According to r²SCAN, TiTaWRe (F-43m) has a bulk modulus of 248 GPa. At the r²SCAN level, Cs2WO2F4 (C2/c) shows a bulk modulus of 25 GPa. At the r²SCAN+U level, CoAlB2O6 (C2/c) shows a bulk modulus of 281 GPa. According to r²SCAN, Al$_{2}$Y$_{2}$Rb$_{2}$OS$_{6}$ (P$\bar{3}$1m, trigonal) has a bulk modulus of 65 GPa. According to r²SCAN, TaNb2VIr4Ge4 (Pm) has a bulk modulus of 230 GPa. According to r²SCAN, Cu$_{3}$YTe$_{3}$ (R$\bar{3}$, rhombohedral) has a bulk modulus of 52 GPa. According to r²SCAN, AlMgBiS$_{4}$ (P4/nnc, tetragonal) has a bulk modulus of 30 GPa. At the GGA-PBEsol level, RuZrY (Pnma, orthorhombic) shows a bulk modulus of 103 GPa. At the r²SCAN+rVV10 level, As2Se3 (C2) shows a bulk modulus of 19 GPa. In the lab, As2Se3 (amorphous) shows a bulk modulus of 14 GPa (adiabatic). At the r²SCAN+rVV10 level, CuLiAsP$_{3}$ (P$\bar{1}$, triclinic) shows a bulk modulus of 65 GPa. At the r²SCAN+U level, Mn$_{2}$HgSr$_{4}$O$_{9}$ (P321, trigonal) shows a bulk modulus of 110 GPa. At the r²SCAN level, ordered GaSb$_{0.8}$P$_{0.2}$ (I$\bar{4}$, tetragonal) shows a bulk modulus of 59 GPa. At the r²SCAN level, Be$_{2}$Zr$_{3}$Ge$_{2}$ (Immm, orthorhombic) shows a bulk modulus of 136 GPa. According to r²SCAN, InTlCa$_{2}$ (Fm$\bar{3}$m, cubic) has a bulk modulus of 37 GPa. According to r²SCAN, TaTi$_{4}$N$_{5}$ (I4/m, tetragonal) has a bulk modulus of 307 GPa. According to r²SCAN+rVV10, AlGaHgSiAs$_{4}$ (Pc, monoclinic) has a bulk modulus of 74 GPa. At the r²SCAN level, BeZnS$_{2}$ (P$\bar{4}$m2, tetragonal) shows a bulk modulus of 87 GPa. According to r²SCAN, cubic spinel Zn$_{2}$GeO$_{4}$ has a bulk modulus of 195 GPa. In experiments on Zn2GeO4 (R-3), the bulk modulus is 117.8 GPa (powder, 295 K, synchrotron X-ray diffraction in a diamond anvil cell). According to r²SCAN+rVV10, WAsS (R-3m) has a bulk modulus of 66 GPa. According to r²SCAN+rVV10, Zn$_{2}$CuYTe$_{4}$ (R3m, rhombohedral) has a bulk modulus of 54 GPa. At the r²SCAN+rVV10 level, InCu$_{2}$SbS$_{4}$ (Cm, monoclinic) shows a bulk modulus of 54 GPa. According to r²SCAN+rVV10, NaAl$_{3}$N$_{6}$ (Pmn2$_{1}$, orthorhombic) has a bulk modulus of 97 GPa. According to r²SCAN+rVV10, Ga$_{5}$Mn$_{13}$Cu$_{6}$Te$_{24}$ (C222, orthorhombic) has a bulk modulus of 48 GPa. According to r²SCAN, Pt$_{3}$Ni$_{3}$CoFe$_{2}$ (C2, monoclinic) has a bulk modulus of 216 GPa. According to r²SCAN+rVV10, Sn3S4 (C2/m) has a bulk modulus of 40 GPa. According to r²SCAN, Zn$_{3}$Ag$_{6}$Si$_{5}$Te$_{12}$ (R3, rhombohedral) has a bulk modulus of 48 GPa. According to r²SCAN, LaHS (P6$_{3}$/mmc, hexagonal) has a bulk modulus of 83 GPa. At the r²SCAN level, Gd2O3 (Pnma) shows a bulk modulus of 144 GPa. Experimentally, Gd2O3 (C-type cubic, Ia-3) has a bulk modulus of 188 GPa (B0' fixed at 4). At the r²SCAN+U level, Mo$_{2}$NaKO$_{4}$ (P6$_{3}$/mmc, hexagonal) shows a bulk modulus of 109 GPa. According to r²SCAN+rVV10, Sn$_{3}$PbSe$_{4}$ (R3m, rhombohedral) has a bulk modulus of 44 GPa. According to r²SCAN, Sc5Se6 (C2/m) has a bulk modulus of 72 GPa. According to r²SCAN, AuCuSiTe$_{3}$ (Cc, monoclinic) has a bulk modulus of 57 GPa.